DFT results

Q: What does PET-OMat-S (machine-learned potential) give for Sn4InPdY2 (space group P4/mmm)?
A: The arithmetic mean of the Voigt and Reuss shear moduli is 18.87 GPa, the isotropic Young's modulus in the Voigt–Reuss–Hill (VRH) scheme is 51.60 GPa, the elastic stiffness c11 is 80.60 GPa, the elastic stiffness c12 is 65.87 GPa, the elastic stiffness c13 is 50.25 GPa and the elastic stiffness c33 is 89.14 GPa.

Task: estimate the PBEsol result for AuLiGa (space group F-43m).
Answer: DOS near EF (about ±0.2 eV) 0.428 states/eV per atom, average electron speed at the Fermi level 8.776 10⁵ m/s, arithmetic mean of the Voigt and Reuss shear moduli 4.42 GPa, isotropic Young's modulus in the Voigt–Reuss–Hill (VRH) scheme 12.95 GPa, elastic stiffness c11 70.64 GPa and elastic stiffness c12 61.21 GPa

Q: What does PBE+D3(BJ) give for tungsten disulfide (space group P63/mmc) (+3% uniaxial strain along [1-100])?
A: The E_strained − E_unstrained is 10.90 meV/atom and the uniaxial stress (+ tensile, − compressive) is 6.640 GPa.

In the lab, unstrained BaZrS3 (perovskite, Pnma) shows a band gap of 1.73 eV (direct, UV-Vis and photoluminescence).
Q: What does GLLB-SC give for perovskite barium zirconium sulfide (+1.5% biaxial strain in the (010) plane)?
A: The calculated smallest valence-to-conduction band gap at the same k-point is 2.280 eV.

Q: What does HSEsol give for MnCd4Te5 (space group Imm2)?
A: The net magnetization is 0.5 μB per atom.

Task: estimate the LDA (VWN) result for HfTa5C6 (space group C2/m) (+2.25% shear strain between [010] and [001]).
Answer: calculated band gap Eg 0.0 eV

Task: estimate the PET-OMat-S (machine-learned potential) result for an isolated sheet of Ti2N2FBr (+1.5% biaxial strain in its plane).
Answer: E_strained − E_unstrained 5.986 meV/atom and mean in-plane stress (σxx + σyy)/2 (negative in compression) 2.910 N/m

Task: estimate the revTPSS result for ZnHgOsTa (space group P4mm) (at 8 GPa).
Answer: calculated band gap Eg 0.0 eV

Task: estimate the LDA result for cubic strontium fluoride (-1.2% biaxial strain in the (110) plane).
Answer: calculated smallest valence-to-conduction band gap at the same k-point 6.771 eV

In the lab, ZnTe (P63mc) shows a band gap of 2.3 eV (nanostructure, micro-photoluminescence of single nanowires at room temperature).
Task: estimate the HSE06 result for wurtzite zinc telluride (space group P63mc) (+0.8% biaxial strain in the (0001) plane).
Answer: calculated smallest valence-to-conduction band gap at the same k-point 1.736 eV

Task: estimate the optB88-vdW result for ordered Ge0.5Si0.5O2 (space group C2).
Answer: mean atomic volume 14 Å^3/atom

Task: estimate the PBEsol result for WSiC2 (space group P3m1) (+1% uniaxial strain along [11-20], other dimensions held).
Answer: DOS near EF (about ±0.2 eV) 0.349 states/eV per atom

As measured, unstrained W2B (I4/mcm) has a band gap of 0 eV (a metal, no gap).
Q: What does SCAN give for W2B (space group I4/mcm) (-1% biaxial strain in the (001) plane)?
A: The calculated band gap Eg is 0.0 eV.

Q: What does MACE-MPA-0 (machine-learned potential) give for neodymium oxytelluride (space group P-3m1)?
A: The elastic stiffness c44 is 48.48 GPa, the νH is 0.271, the longitudinal wave speed cL in a polycrystal is 4.395 km/s, the isotropic aggregate VS is 2.464 km/s and the Debye temperature derived from elastic moduli is 294.0 K.

Q: What does r2SCAN+D3(BJ) give for PtMoS3Se (space group Pm)?
A: The average distance from the Pt site to its 6 nearest neighbors is 2.524 Å.

Task: estimate the r2SCAN+D3(BJ) result for MoWTa2S8 (space group Cm) (+0.8% biaxial strain in the (001) plane).
Answer: DOS near EF (about ±0.4 eV) 0.369 states/eV per atom, E_strained − E_unstrained 0.954 meV/atom and mean in-plane stress σ∥ (positive = tensile) 1.024 GPa

Task: estimate the PBE result for ordered Ge1.5Si1.5N4 (space group R3) (-3.6% biaxial strain in the (0001) plane).
Answer: mean in-plane stress σ∥ (positive = tensile) -19.53 GPa

Task: estimate the PBEsol+D3(BJ) result for MgB2H8 (space group P-3m1).
Answer: average high-frequency dielectric constant 2.759, direction-averaged n(0) 1.661 and extraordinary minus ordinary refractive index -0.039

Task: estimate the MS2 result for B20 cobalt monosilicide (space group P213) (+1% biaxial strain in the (001) plane).
Answer: mean atomic volume 11 Å^3/atom

Task: estimate the PBEsol result for ScSi2NbO8 (space group I-4m2) (-1.2% biaxial strain in the (110) plane).
Answer: calculated band gap Eg 3.0 eV

Q: What does PBEsol give for lead metastannate (space group I4/m) (-1% biaxial strain in the (001) plane)?
A: The relative change in the (001) interplanar spacing is 0.710 %.

Q: What does PBE+rVV10L give for FeMo (space group Cmmm)?
A: The net magnetization is 0.0 μB per atom.

Q: What does r2SCAN give for TaBaO3 (space group Pm-3m)?
A: The mean atomic volume is 14 Å^3/atom.

Q: What does rev-vdW-DF2 give for manganese telluride (space group Cmcm) (+1.2% uniaxial strain along [010])?
A: The net magnetization is 0.0 μB per atom.

In the lab, SnO2 (P42/mnm) shows a volume of 11.91 Å³/atom (diffraction).
Q: What does PBEsol give for SnO2 (space group Fd-3m)?
A: The mean atomic volume is 29 Å^3/atom.

Q: What does PBE0 give for Al3As2Sb (space group I-4m2)?
A: The calculated smallest valence-to-conduction band gap at the same k-point is 2.613 eV.

Q: What does LDA give for Al2NP (space group P3m1) (remark: without LO-TO splitting)?
A: The highest-frequency Γ mode without LO–TO splitting is 652 1/cm.

Q: What does MACE-MPA-0 (machine-learned potential) give for C49 TiSi2 (space group Cmcm) (+2% uniaxial strain along [010])?
A: The E_strained − E_unstrained is 3.356 meV/atom and the uniaxial stress (+ tensile, − compressive) is 3.704 GPa.

Task: estimate the PBE result for GaInAsSb (space group Pmm2) (+2.4% biaxial strain in the (001) plane).
Answer: E_strained − E_unstrained 7.097 meV/atom and mean in-plane stress σ∥ (positive = tensile) 1.569 GPa

Task: estimate the PET-OMAD-S (machine-learned potential) result for ordered Sn0.5Ge0.25Si0.25 (space group P3m1) (+1.5% biaxial strain in the (0001) plane, other dimensions held).
Answer: minimum optical phonon frequency ω_min at the Γ point (imaginary modes negative) 42.32 1/cm

Q: What does WC give for Li2CrCoP2 (space group P-4m2)?
A: The DOS near EF (about ±0.2 eV) is 0.318 states/eV per atom, the spin polarization near the Fermi level is -19.72 % and the maximum site-projected spin moment is 1.615 μB.

Q: What does Stillinger-Weber (force field) give for Zn3SeTe2 (space group P3m1)?
A: The arithmetic mean of the Voigt and Reuss shear moduli is 28.28 GPa, the isotropic Young's modulus in the Voigt–Reuss–Hill (VRH) scheme is 74.71 GPa, the elastic stiffness c11 is 114.6 GPa, the elastic stiffness c12 is 54.22 GPa, the elastic stiffness c13 is 45.33 GPa and the elastic stiffness c33 is 107.5 GPa.